Simulation summary

ZnHgSSe (R3m, No. 160), (0001) plane strained biaxially by +0.5%; PET-OMAD-S+D3(BJ) (machine-learned potential); volume per atom: 23 Å3/atom
CSi7 (R3, No. 146); CHGNet 0.3.0 (machine-learned potential); volume per atom: 16 Å3/atom
magnesium zinc oxide MgZn5O6 (R3, No. 146), (10-10) plane strained biaxially by -1.5%; PBEsol; m_e*: 0.19 m_e
CoCu (P63/mmc), +1.5% biaxial strain in the (0001) plane; MACE-MPA-0 (machine-learned potential); E_strain: 6.436 meV/atom; average in-plane normal stress (+ tensile, − compressive): 5.772 GPa
caesium hexafluorosilicate (Cs2SiF6) (Fm-3m, No. 225), under an applied pressure of 5 GPa; CHGNet 0.3.0 (machine-learned potential) (remark: without LO-TO splitting); maximum zone-center phonon frequency (no LO-TO splitting): 656 cm-1; vs lab value: Cs2SiF6 (Fm-3m) at ambient pressure: highest zone-centre phonon = 723 cm⁻¹ (powder, infrared absorption in Nujol mull)
bismuth oxyselenide (Bi2O2Se) (I4/mmm, No. 139); PBEsol (remark: without LO-TO splitting); maximum zone-center phonon frequency (no LO-TO splitting): 434 cm-1
RhRuAl2 intermetallic (P4/mmm, No. 123), at the lattice parameters of RhCoAl2; LAK; density of electronic states g(E) within roughly 0.2 eV on either side of the Fermi level: 0.286 states/eV per atom; average v_F: 7.820 10⁵ m/s
TcN (Pm-3m), at 3 GPa; PBE; density of electronic states g(E) within roughly 0.2 eV on either side of the Fermi level: 0.654 states/eV per atom